First-principles data

NaZnInTe3 (P21) was studied in r²SCAN, where its volume equals 35.0 Å³ per atom. In experiments on Tl4PbTe3 (I4/mcm), the band gap is 0.19 eV (tetragonal, single crystal, ellipsometry / UV-vis diffuse reflectance). Tl4PbTe3 (I4/mcm) was studied in r²SCAN+rVV10, where its computed band gap equals 0.36 eV. As measured, BaF2 (cubic fluorite, Fm-3m) has a band gap of 11.0 eV. Within HSE, BaF$_{2}$ (#164) is found to have a computed band gap of 8.02 eV. TaNiP (Pnma) was studied in r²SCAN, where its energy of formation equals -0.81 eV per atom. NaBa(N3)2F (I4/mcm) was studied in r²SCAN+rVV10, where its volume equals 15.9 Å³ per atom. Within r²SCAN+rVV10, Hf2Se (P63/mmc) is found to have a density of 11.68 g/cm³, an energy above competing phases of -40 meV/atom, a cohesive energy of 6.31 eV/atom and a states at Fermi level of 0.35 per eV per atom. BaNbO$_{2}$N (#144) was studied in HSE, where its computed least direct gap equals 3.02 eV. CaBiI (I4/mmm) was studied in r²SCAN, for the best-conducting or the mean polarisation (remark: above a zero of ε1 at 2.42 eV that is too damped to count), where its energy of the lowest plasmon for the best-conducting or the mean polarisation equals 15.08 eV.